ZnBa2Te2F2 (space group P-4m2) | r²SCAN+rVV10 | volume: 26.3 Å³ per atom
CuAs (space group P63/mmc) | r²SCAN | volume: 15.8 Å³ per atom
Na2VCO7P (space group P21) | r²SCAN+U | volume: 12.3 Å³ per atom
ZnAu3 (R2) | r²SCAN | volume: 16.6 Å³ per atom; vs experiment: volume 16.26 Å³/atom (diffraction)
Cs2HgMnBr6 (space group Fm-3m) | r²SCAN+U+rVV10 | volume: 32.5 Å³ per atom
MgScY (space group Cmcm) | r²SCAN | volume: 26.8 Å³ per atom
Zn4PtRh3 (space group R-3m) | r²SCAN | volume: 13.5 Å³ per atom
TiP2S6 (space group P42/m) | r²SCAN | volume: 23.4 Å³ per atom; vs experiment: TiP2S6 (Fdd2): volume 24.13 Å³/atom (diffraction)
Ga4Au9Ag2 (space group P-3m1) | r²SCAN | volume: 18.0 Å³ per atom
BiSc2WO8 (space group Cmmm) | r²SCAN | volume: 12.5 Å³ per atom
InSc3S (space group Pm-3m) | r²SCAN | volume: 22.2 Å³ per atom
Al3PtZr3Ge2 (space group P-62m) | r²SCAN | volume: 17.6 Å³ per atom
Rh3MnK3S8 (space group R-3m) | r²SCAN | volume: 21.1 Å³ per atom
Zn9Ni3La (space group C2/m) | r²SCAN | volume: 14.6 Å³ per atom
Na2SnF4 (space group C2/c) | r²SCAN | volume: 15.2 Å³ per atom
VNb6Ta (space group Cmmm) | r²SCAN | volume: 17.6 Å³ per atom
CoRb2Br5 (space group Pmmm) | r²SCAN+U+rVV10 | volume: 33.0 Å³ per atom
Pu3ZnK4O12 (space group Im-3m) | r²SCAN+U | volume: 14.7 Å³ per atom
ZrRhCu2 (space group I-4m2) | r²SCAN | volume: 14.5 Å³ per atom
SnNiRb2F6 (space group Fm-3m) | r²SCAN+U | volume: 16.6 Å³ per atom
Al3GaPd4Y2 (space group P-4m2) | r²SCAN | volume: 18.4 Å³ per atom
Pd3MnMg2 (space group C2/m) | r²SCAN | volume: 15.4 Å³ per atom
Sc2TiAgN (space group P4/mmm) | r²SCAN | volume: 16.2 Å³ per atom
Sn4Pd2Ir (space group R-3m) | r²SCAN | volume: 21.0 Å³ per atom